First-principles data

rhombohedral Sc2GaAlN4 (R3m); PBE (remark: without LO-TO splitting); highest optical phonon frequency at Γ: 688 cm-1
zirconium disulfide (ZrS2), 2D slab, +0.75% equibiaxial in-plane strain; r2SCAN (remark: without LO-TO splitting); highest optical phonon frequency at Γ: 343 cm-1
orthorhombic Cu3CSe (Pmmm); SevenNet-l3i5 (machine-learned potential) (remark: without LO-TO splitting); highest optical phonon frequency at Γ: 634 cm-1
InAuO (Cmme); MACE-MPA-0 (machine-learned potential) (remark: without LO-TO splitting); highest optical phonon frequency at Γ: 543 cm-1
hexagonal SiGe (P-6m2), (10-10) plane strained biaxially by +0.8%; CHGNet 0.3.0 (machine-learned potential) (remark: without LO-TO splitting); highest optical phonon frequency at Γ: 357 cm-1 [expt.: Si0.5Ge0.5 (diamond-type random alloy, Fd-3m): highest zone-centre phonon = 490 cm⁻¹ (film, 300 K, Raman scattering)]
Hf5NbN6 (P-3m1); MACE-MPA-0 (machine-learned potential) (remark: without LO-TO splitting); highest optical phonon frequency at Γ: 467 cm-1
trigonal In2GaAl3N6 (P3m1); PET-OMAD-S+D3(BJ) (machine-learned potential) (remark: without LO-TO splitting); highest optical phonon frequency at Γ: 723 cm-1
galena (PbS) (Fm-3m), +3.6% shear strain between [001] and [110]; PET-MAD-S 1.6 (machine-learned potential) (remark: without LO-TO splitting); highest optical phonon frequency at Γ: 81 cm-1 [expt.: unstrained PbS (Fm-3m): highest zone-centre phonon = 65.04 cm⁻¹ (300 K, zone-centre TO phonon)]
tetragonal Cs2NaAuCl6 (I4/mmm); MACE-MPA-0+D3(BJ) (machine-learned potential) (remark: without LO-TO splitting); highest optical phonon frequency at Γ: 346 cm-1
rhombohedral Ge7Sn5 (R3); PET-OMat-S (machine-learned potential) (remark: without LO-TO splitting); highest optical phonon frequency at Γ: 242 cm-1
α-germanium telluride (R3m), pressure: 1.5 GPa; MACE-MPA-0 (machine-learned potential) (remark: without LO-TO splitting); highest optical phonon frequency at Γ: 109 cm-1 [expt.: GeTe (R3m) at ambient pressure: highest zone-centre phonon = 123 cm⁻¹ (Raman)]
orthorhombic Ti3GeO8 (Cmmm); MACE-MPA-0+D3(BJ) (machine-learned potential) (remark: without LO-TO splitting); highest optical phonon frequency at Γ: 795 cm-1
cubic scandium monotelluride (ScTe) (Fm-3m); r2SCAN+SOC (remark: without LO-TO splitting); highest optical phonon frequency at Γ: 199 cm-1
YAlN2 (R-3m); rev-vdW-DF2 (remark: without LO-TO splitting); highest optical phonon frequency at Γ: 621 cm-1
rhombohedral K4CdP2 (R-3m), uniaxial [11-20] strain of +0.8%; r2SCAN (remark: without LO-TO splitting); highest optical phonon frequency at Γ: 345 cm-1 [expt.: unstrained K4CdP2 (R-3m): highest zone-centre phonon = 355 cm⁻¹ (powder, far-infrared absorption)]
ScAl3C3 (P63/mmc), +2.25% biaxial strain in the (0001) plane, other dimensions held; r2SCAN (remark: without LO-TO splitting); highest optical phonon frequency at Γ: 836 cm-1
rock-salt lead selenide, +1.6% strain along the [110] axis, no transverse cell relaxation; PBEsol (remark: without LO-TO splitting); highest optical phonon frequency at Γ: 50 cm-1 [expt.: unstrained PbSe (NaCl type, Fm-3m): zone-centre TO phonon = 44 cm⁻¹ (77 K)]
trigonal In3GaSe3S (P3m1), (0001) in-plane biaxial strain of -4.5%, no out-of-plane cell relaxation; PBE+D3(BJ) (remark: without LO-TO splitting); highest optical phonon frequency at Γ: 303 cm-1
trigonal Pt2Al3 (P-3m1); PBE (remark: without LO-TO splitting); highest optical phonon frequency at Γ: 349 cm-1
orthorhombic TaNbSe5 (Amm2); SevenNet-l3i5 (machine-learned potential) (remark: without LO-TO splitting); highest optical phonon frequency at Γ: 235 cm-1
SnGeSi4 (P3m1), +1.5% uniaxial strain along [1-100], other dimensions held; LDA (remark: without LO-TO splitting); highest optical phonon frequency at Γ: 474 cm-1
monoclinic MoAlB3 (Cm); SevenNet-0 (machine-learned potential) (remark: without LO-TO splitting); highest optical phonon frequency at Γ: 685 cm-1
tetragonal YScIn2N4 (P4/mmm); PET-OMAD-S (machine-learned potential) (remark: without LO-TO splitting); highest optical phonon frequency at Γ: 572 cm-1
hexagonal CuMgO2 (P-6m2); MACE-MPA-0 (machine-learned potential) (remark: without LO-TO splitting); highest optical phonon frequency at Γ: 496 cm-1
trigonal Cd2SSe (P3m1), lattice parameters set to Hg2SSe values; LDA (remark: without LO-TO splitting); highest optical phonon frequency at Γ: 263 cm-1
Ge5Si9 (R3m); PET-MAD-S 1.6 (machine-learned potential) (remark: without LO-TO splitting); highest optical phonon frequency at Γ: 494 cm-1
hexagonal Ga2TaNbN4 (P-6m2); PET-OMat-S (machine-learned potential) (remark: without LO-TO splitting); highest optical phonon frequency at Γ: 674 cm-1
C15 ZrV2, (001) plane strained biaxially by +2.4%; MACE-MPA-0 (machine-learned potential) (remark: without LO-TO splitting); highest optical phonon frequency at Γ: 141 cm-1
SnGeO4, 2D slab; rigid-ion Morse (force field) (remark: without LO-TO splitting); highest optical phonon frequency at Γ: 794 cm-1
TaNi2 (I4/mmm), at 15 GPa; PET-MAD-S 1.6 (machine-learned potential) (remark: without LO-TO splitting); highest optical phonon frequency at Γ: 292 cm-1
cubic Li6HgCl8 (Fm-3m); PBE (remark: without LO-TO splitting); highest optical phonon frequency at Γ: 390 cm-1
chalcopyrite AGSe (I-42d); r2SCAN (remark: without LO-TO splitting); highest optical phonon frequency at Γ: 240 cm-1 [expt.: highest zone-centre phonon = 252 cm⁻¹ (by infrared spectroscopy)]